DFT results

- Cu2GeO4 in I-42m: PBE DOS near E_F (about ±0.2 eV) 0.480 states/eV per atom, G_Hill 34.01 GPa, E_VRH 90.43 GPa, C11 224.0 GPa, C12 118.8 GPa, C13 62.50 GPa
- CdMnTe2 in R3m, (11-20) surface, 9.2 Å film: PBE (remark: not the ground state) electron affinity 4.26 eV
- In, (110) film, about 10 Å thick, with Ag for the outermost In: PBEsol work function φ 4.26 eV
- WMoO6 in Pmc21: HSE06@PBE calculated band-gap energy 3.04 eV
- Bi2GeTe4 in R3m: r2SCAN+rVV10 (remark: doubtful) electron band mass 0.34 m₀
- C2NbSi in Cm: PBE average volume per atom 11.9 Å³ per atom
- indium gallium aluminum phosphide InGaAlP3 in P3m1: PBE (remark: doubtful) low-frequency dielectric constant 12.7
- intermetallic CoAg in P-6m2, (11-20) face, 8.0 Å film: PBEsol average nearest-neighbour interatomic distance 2.436 angstrom, film thickness measured between the outermost atomic centers 7.099 angstrom, shortest interatomic distance d_min 2.216 angstrom
- rhombohedral Bi2Se3 in R-3m: LDA (remark: doubtful: the gap is so narrow that the bands may be crossed or inverted) calculated minimum direct band gap 0.044 eV [measured: band gap = 0.2 eV (trigonal layered, optical measurement)]
- Cd3SSe2 in Cm, neutral Cd vacancy (site 5 of 6), 24-atom cell, from the pure elements: LDA (remark: doubtful: it includes the strain energy of another functional's geometry) formation enthalpy 3.38 eV
- Al2Ga2GeO8 in C2/m, (001) face, 22.9 Å film: PBEsol average nearest-neighbour interatomic distance 1.833 angstrom, film thickness measured between the outermost atomic centers 22.26 angstrom, shortest interatomic distance d_min 1.742 angstrom
- intermetallic Ru2Ir, (0001) slab, about 13 Å thick ({111} on the underlying cubic axes): revPBE DOS near E_F (about ±0.2 eV) 1.164 states/eV per atom